Calculated properties

Ir3Sn4, (10-11) slab, about 7 Å thick / DFT-r2SCAN (remark: doubtful) / mean density of states in a window of roughly ±0.2 eV centred on EF 0.433 states/eV per atom
BiSbTe3 (space group P21/m), two-dimensional crystal, 1 layer / DFT (LDA) / ionisation energy 5.39 eV
CdHgTe2 (space group P3m1), S substituting for Te (site 4 of 6), 1 in 24 / r2SCAN+D3(BJ) / calculated gap between the highest occupied and lowest unoccupied levels 0.165 eV
Pt2PdB (space group Cmcm) / DFT (LDA) / mean density of states in a window of roughly ±0.2 eV centred on EF 0.473 states/eV per atom
fluorite-type PtSn2, substitutional Y impurity at the Pt site, 1 in 8 / DFT-PBEsol / mean density of states in a window of roughly ±0.4 eV centred on EF 0.407 states/eV per atom
Pt3CuAl2 (space group P4/mmm), (110) surface, 6.0 Å film / r2SCAN+SOC / workfunction 4.92 eV
Mg4HgSeTe4 (space group Imm2) / DFT (LDA) (remark: doubtful: it includes the strain energy of another functional's geometry) / E_f -0.73 eV atom⁻¹
Sr14CaMg (space group P4/mmm), neutral Sr-site vacancy (site 4 of 5), 32-atom cell / DFT-PBEsol / mean density of states in a window of roughly ±0.4 eV centred on EF 1.315 states/eV per atom
GaAl5As4Sb2 (space group P3m1) / revPBE0 / calculated widest band gap in the vicinity of the Fermi level 1.374 eV / calculated gap between the highest occupied and lowest unoccupied levels 1.374 eV
MgLaPd2Zn (space group I-4m2), (100) surface, 8.0 Å film / r2SCAN+SOC (remark: doubtful: it includes the strain energy of another functional's geometry) / specific surface energy 1.12 J m⁻²
NaCa3RuO6 (space group R-3c) / vdW-DF2 (remark: not the ground state) / largest on-site spin moment 1.917 μB
SnGeS3 (space group P21/c) / DFT-r2SCAN / calculated smallest direct gap 1.900 eV [lab value: band gap 2.23 eV]